Calculated properties

Within PBEsol+SOC, Cs3MnO4 (space group I-42m) is found to have a net magnetization of 0.25 μB per atom. Co<sub>6</sub>N (cobalt nitride) (space group P-31m, #162) was studied in DFT-PBEsol, where its net magnetization equals 1.14 μB per atom. Zr2FeIr (space group P4/mmm) (spins parallel) was studied in DFT-PBEsol, where its net magnetization equals 0.19 μB per atom. Within DFT (LDA), Ca<sub>3</sub>FeNb<sub>2</sub>O<sub>9</sub> (calcium iron niobium oxide) (space group P-3m1, #164) (under an applied pressure of 6 GPa) (remark: doubtful: the run may have ended in a false, metastable or unconverged electronic or spin state) is found to have a net magnetization of 0.27 μB per atom. Within DFT-PBEsol, Eu<sub>2</sub>Au<sub>4</sub>GaGe<sub>3</sub> (europium gold gallium germanide) (space group P-4m2, #115) is found to have a net magnetization of 1.36 μB per atom. GdMnRuGe<sub>2</sub> (gadolinium manganese ruthenium germanide) (space group I-4m2, #119) ((001) plane strained biaxially by +3%) was studied in mBEEF, where its net magnetization equals 0.88 μB per atom. Within DFT-PBEsol, Li4IrO4 (space group I4/m) (remark: not the ground state) is found to have a net magnetization of 0.33 μB per atom. SrCaFeN<sub>2</sub> (strontium calcium iron nitride) (space group C2/m, #12) (-2.25% strain applied along the [100] axis) was studied in DFT-PBEsol, where its net magnetization equals 0.00 μB per atom. Within DFT-r2SCAN, Mn<sub>4</sub>RuGe (manganese ruthenium germanide) (space group Cmmm, #65) is found to have a net magnetization of 1.88 μB per atom. Within DFT (LDA), Rh3Ni5 (space group I-4m2) is found to have a net magnetization of 0.37 μB per atom. Within DFT-PBEsol, the Ir-Ni compound Ir<sub>7</sub>Ni<sub>3</sub> (space group C2/m, #12) ((001) in-plane biaxial strain of +2.25%, no out-of-plane cell relaxation) (remark: doubtful) is found to have a net magnetization of 0.19 μB per atom. Within TASK, CuEuFS (space group P4/nmm, #129) (+2% strain along [001], no Poisson relaxation) is found to have a net magnetization of 1.75 μB per atom. sodium hexafluoroiridate(IV) (space group P-31m, #162) ((0001) plane strained biaxially by -0.5%) was studied in DFT-HSE06, where its net magnetization equals 0.11 μB per atom. Within DFT-PBEsol, MnTiVTe<sub>4</sub> (manganese titanium vanadium telluride) (space group Cm, #8) (remark: not the ground state) is found to have a net magnetization of 0.64 μB per atom. Within DFT-r2SCAN, GeO<sub>4</sub>U (space group I4<sub>1</sub>/amd, #141) is found to have a net magnetization of 0.33 μB per atom. the Co-Fe compound CoFe<sub>5</sub> (space group Amm2, #38) was studied in DFT (LDA), where its net magnetization equals 0.01 μB per atom. VWO<sub>4</sub> (vanadium tungsten oxide) (space group Pmc2<sub>1</sub>, #26) was studied in DFT-HSE06, where its net magnetization equals 0.33 μB per atom. Within DFT (LDA), Br<sub>2</sub>Cl<sub>4</sub>HOs (space group C2/m, #12) ((100) plane strained biaxially by -1%) is found to have a net magnetization of 0.37 μB per atom. ZrMn2Zn3 (space group P4/mmm) (-1% biaxial strain in the (001) plane) was studied in N12, where its net magnetization equals 0.00 μB per atom. Within DFT (LDA), MgMnF<sub>6</sub> (magnesium manganese fluoride) (space group Fm-3m, #225) (parallel spin alignment) is found to have a net magnetization of 0.38 μB per atom. Co<sub>2</sub>FeSi (cobalt iron silicide) (space group Fm-3m, #225) was studied in PBEsol+SOC, where its net magnetization equals 1.33 μB per atom. As measured, it has a saturation moment per atom of 1.492 μB (L2_1 Heusler, 5 K, SQUID magnetometry). the Co-Cu compound CoCu<sub>7</sub> (space group P-6m2, #187) (in the unit cell of AgCu<sub>7</sub>) was studied in DFT-PBEsol, where its net magnetization equals 0.16 μB per atom. Rh2Co3PtAl2 (space group Pmmm) was studied in DFT-HSE06, where its net magnetization equals 0.87 μB per atom. Within DFT (LDA), Ti2FeIr2PdAl2 (space group P-4m2) is found to have a net magnetization of 0.06 μB per atom. Y<sub>2</sub>CoCrO<sub>6</sub> (yttrium cobalt chromium oxide) (space group R-3, #148) was studied in DFT-HSE06, where its net magnetization equals 0.30 μB per atom. Sr<sub>2</sub>LaFe<sub>3</sub>O<sub>9</sub> (strontium lanthanum iron oxide) (space group P-3m1, #164) was studied in TM, where its net magnetization equals 0.67 μB per atom. Within DFT-PBEsol, the Co-Cu-Au compound Co<sub>2</sub>Cu<sub>3</sub>Au<sub>3</sub> (space group P2/m, #10) is found to have a net magnetization of 0.41 μB per atom. Within DFT-r2SCAN, the Mn-Pt-Al compound MnPt<sub>2</sub>Al (space group Cmmm, #65) ((010) plane strained biaxially by +2%) (remark: not the ground state) is found to have a net magnetization of 1.13 μB per atom. Within DFT-PBEsol, CoRu6 (space group R-3m) is found to have a net magnetization of 0.17 μB per atom. KMoBr<sub>6</sub> (potassium molybdenum bromide) (space group R-3m, #166) (in the unit cell of RbMoBr<sub>6</sub>) was studied in DFT-PBEsol, where its net magnetization equals 0.12 μB per atom. Pt<sub>2</sub>Ni<sub>9</sub>Ge (platinum nickel germanide) (space group I4/mmm, #139) (ordered I4/mmm structure with 56% unlike-atom pairs) was studied in DFT-PBEsol, where its net magnetization equals 0.32 μB per atom. the Ni-Cu compound Ni<sub>7</sub>Cu<sub>2</sub> (space group P-31m, #162) (under an applied pressure of 8 GPa) was studied in DFT-PBEsol, where its net magnetization equals 0.39 μB per atom.